DFT results

[PBEsol] NbTiCN in P2/m: Nb-site bond length averaged over the 6 nearest neighbours = 2.197 angstrom
[HSE06] barium zirconate in Imma (remark: doubtful: two programs disagree under PBEsol): average distance from each atom to its closest neighbor = 2.256 angstrom, Ba-site bond length averaged over the 5 nearest neighbours = 2.919 angstrom
[PBEsol] Pt2Pd2Hg in Immm: average volume per atom = 15.7 Å³ per atom
[PBEsol] ordered CuIn0.5Ga0.5O2 in P2/m: conduction-band effective mass = 0.47 m₀
[r²SCAN] BaCu2Si in P63/mmc: E_form = -0.30 eV/atom
[r²SCAN+D3(BJ)] 1T-tin disulfide: mass density = 4.397 g/cm3, average distance from each atom to its closest neighbor = 2.569 angstrom, a-axis lattice constant = 3.659 angstrom, c lattice constant = 5.955 angstrom, Sn-site bond length averaged over the 6 nearest neighbours = 2.569 angstrom; vs measured: density = 4.49 g/cm³, a = 3.651, c = 5.904 Å (single crystal, vapor transport, 750-700 C, X-ray diffraction)
[PBEsol] HfSnGe2O8 in Cm (remark: without LO-TO splitting): highest optical phonon frequency at Γ = 790 1/cm
[r²SCAN+rVV10] Ga2Al2N3P in Pmm2 (remark: doubtful: the gap is so narrow that the bands may be crossed or inverted): calculated band gap = 0.08 eV
[HSE06] ZrNi2Cu in I-4m2: near-Fermi-level density of states (DOS, window half-width ≈ 0.2 eV) = 0.213 states/eV per atom, ⟨vF⟩ = 7.534 10⁵ m/s
[HISS+SOC] CaZrO3 in Cmcm: Debye temperature (elastic) = 557.9 K
[N12] pyrite-type tin dioxide in Pa-3, -0.5% uniaxial strain along [111]: calculated band gap = 1.11 eV; vs measured: unstrained SnO2 (rutile, P42/mnm): band gap = 3.8 eV (powder, UV-vis-NIR diffuse reflectance)
[HSE06] ordered Sr5Mg0.5Cd0.5 in I4/mmm: average volume per atom = 49.8 Å³ per atom